First-principles data

- orthorhombic GeSi3O8 (Immm), -4.5% uniaxial deformation along [010]: DFT-HSE06 theoretical Eg (direct) 6.078 eV
- trigonal YGa3Al2N6 (P3m1): HSE06@PBE theoretical Eg (direct) 3.105 eV
- rhombohedral BiScO3 (R3c), using the BiFeO3 cell parameters: DFT (LDA) theoretical Eg (direct) 3.025 eV
- cubic La2O3 (Ia-3): DFT (LDA) theoretical Eg (direct) 3.476 eV; vs experimental value: La2O3 (C-form, Ia-3): optical gap 5.6 eV (film, onset of strong absorption, UV absorption edge)
- alpha-WO3 (P4/nmm), biaxially strained by -4.5% in the (110) plane: DFT-PBEsol theoretical Eg (direct) 0.604 eV; vs experimental value: unstrained WO3 (P21/c): smallest direct gap 3.5 eV (direct optical gap, photoelectrochemical)
- SbB2N3 (Fmm2): rev-vdW-DF2 (remark: doubtful: the gap is so narrow that the bands may be crossed or inverted) theoretical Eg (direct) 0.681 eV
- cubic AlN (F-43m): DFT-r2SCAN theoretical Eg (direct) 4.574 eV; vs experimental value: AlN (F-43m): smallest direct gap 5.93 eV (film, spectroscopic ellipsometry)
- Sb4S3SeTe2, freestanding sheet, uniaxial strain εyy = +2.4%, y in-plane and ⊥ shortest lattice vector: HSE06@PBE theoretical Eg (direct) 1.413 eV
- Pb2ZrTiO6 (P4/mmm): DFT-HSE06 theoretical Eg (direct) 2.847 eV
- Bi4S3Te3, sheet, +2% uniaxial strain in its plane, at right angles to a shortest lattice vector: GLLB-SC theoretical Eg (direct) 2.000 eV
- Na4SnS4 (P-421c), +2% uniaxial strain along [110], other dimensions held: HSE06@PBE theoretical Eg (direct) 3.033 eV
- Sb2Se3, freestanding sheet, -1% equibiaxial in-plane strain: DFT-HSE06 theoretical Eg (direct) 1.357 eV